Simulation summary

- monoclinic ReO2Cl2 (space group C2/m): r2SCAN+rVV10 largest atomic moment 0.10 μB, magnetisation 0.00 T, lead of parallel spins over the best other order -14 meV per magnetic atom
- tetragonal sodium manganese(III) oxide (space group I-42d): r2SCAN meta-GGA largest atomic moment 3.00 μB, magnetisation 0.00 T, lead of parallel spins over the best other order -93.9 meV per magnetic atom [measured: NaMnO2 (C2/m): ordered moment 2.92 μB (for Mn, neutron powder diffraction)]
- orthorhombic ScCoAs (scandium cobalt arsenide) (space group Pnma): r2SCAN meta-GGA largest atomic moment 1.15 μB, magnetisation 0.24 T, size of the spin polarisation at Fermi level 30 %, lead of parallel spins over the best other order 39 meV per magnetic atom
- rhombohedral Sr2MnZrO6 (strontium manganese zirconium oxide) (space group R-3): r2SCAN meta-GGA largest atomic moment 2.47 μB, magnetisation 0.00 T, lead of parallel spins over the best other order -18 meV per magnetic atom